LAK run on monoclinic CdZnV2O7 in C2, biaxial ε_∥ = +2.25%, (001) plane finished: computed smallest direct gap = 3.031 eV
r²SCAN run on beta-Si3N4 finished: computed smallest direct gap = 5.198 eV [experiment: Si3N4 (γ, spinel, Fd-3m): band gap 5.05 eV]
HSE06@PBE run on rhombohedral AlBN2 in R3m finished: computed smallest direct gap = 5.377 eV
HSE06@PBE run on trigonal GeBi4Te7 in P-3m1 finished: computed smallest direct gap = 0.647 eV [experiment: band gap 0.17 eV (layered, alternating Bi2Te3 quintuple and GeBi2Te4 septuple layers, PbBi4Te7 type, single crystal, 23 K, ARPES)]
WC run on cubic perovskite SrHfO3 finished: computed smallest direct gap = 4.071 eV [experiment: SrHfO3 (Pnma): band gap 6.1 eV (film, spectroscopic ellipsometry)]
GGA-PBEsol run on PbMgFeH6 in F-43m finished: computed smallest direct gap = 0.572 eV
HSE06@PBE run on monoclinic Sn3PtSe8 in C2/m, biaxial ε_∥ = +0.5%, (001) plane finished: computed smallest direct gap = 1.378 eV
r²SCAN run on rhombohedral ScAlO3 in R32 finished: computed smallest direct gap = 5.096 eV